Simulation summary

Crystal  Space group  Case  Theory  Remark  Result  observed
cubic Te  Pm3̄m, #221  at 1.5 GPa  HSE06  -  near-Fermi-level density of states (DOS, window half-width ≈ 0.2 eV) 0.453 states/eV per atom; average Fermi velocity 18.97 10⁵ m/s  -
orthorhombic CoPt₂Ni₃ intermetallic  Pmmm, #47  at 4 GPa  PBEsol  -  near-Fermi-level density of states (DOS, window half-width ≈ 0.2 eV) 1.316 states/eV per atom; spin polarisation in the vicinity of the Fermi level -58.83 %; highest spin moment of any atom 1.809 μB  -
KCo2Se2  I4/mmm  -  PBEsol+SOC  -  net spin moment 0.4 μ_B/atom  -
rhombohedral copper vanadium fluoride (CuVF₆)  R3̄, #148  -  r2SCAN  doubtful  conduction-band effective mass 1.43 m_0  -
trigonal In₂Al₄As₃P₃  P3m1, #156  (0001)-plane biaxial strain: -0.75%  r2SCAN  -  hole effective mass (harmonic mean over directions) 0.297 m_0; ΔE vs. the undeformed cell 1.397 meV per atom; direction-averaged in-plane stress σip (positive for tension) -1.273 GPa  -
TiPdNiGa  F-43m  -  PET-OMat-S (machine-learned potential)  without LO-TO splitting  highest phonon wavenumber at q = 0 (without LO–TO splitting) 213 1/cm  -
rhombohedral chromium bismuth selenide (CrBiSe₂)  R3̄m, #166  -  PBEsol  -  net spin moment 0.0 μ_B/atom  -
hexagonal LaZnGa intermetallic  P6₃/mmc, #194  -  HSE06  -  theoretical electronic band gap 0.0 eV  -
tetragonal KHBr₂  I4/mcm, #140  +4.5% shear, axes [001] and [100]  GW (G0W0 from r2SCAN)  -  theoretical direct gap Eg,dir 6.962 eV  -
orthorhombic Hf₃Mn₅Zn₂ intermetallic  Amm2, #38  -  PBEsol+DMFT  -  largest long-lived d-shell local moment in the paramagnetic state 1.595 μB; largest instantaneous d-electron local moment 2.522 μB; quasiparticle mass renormalization 2.362  -
trigonal HfMo₂Se₂Te₄  P3m1, #156  -  MS1  doubtful: it includes the strain energy of another functional's geometry  formation enthalpy -0.6 eV/atom  -
PbFCl-type NdSF  -  -  PBEsol  -  volume per atom 17 Å³/atom  volume 17.76 Å³/atom (diffraction)
trigonal AuGaSTe  P3m1, #156  -  r2SCAN+D3(BJ)  -  calculated density 6.944 g/cm^3; ⟨dNN⟩ 2.476 Å; unit-cell parameter a 4.008 Å; lattice parameter c 14.65 Å; mean distance d_avg of the 4 nearest atoms from the Au site 2.489 Å  -
orthorhombic hafnium oxide (HfO₂)  Pbcn, #60  ε_[001] = -1.5%, uniaxial  PBEsol  -  theoretical direct gap Eg,dir 4.789 eV  unstrained HfO2 (phase not stated): smallest direct gap 5.9 eV
tetragonal magnesium lanthanum silicide (Mg₂LaSi₂)  P4/mmm, #123  -  r2SCAN  -  formation enthalpy -0.5 eV/atom  -
orthorhombic Ti₂N₂S  Cmc2₁, #36  ε_[001] = -2%, uniaxial  HSE06  -  theoretical direct gap Eg,dir 2.225 eV  -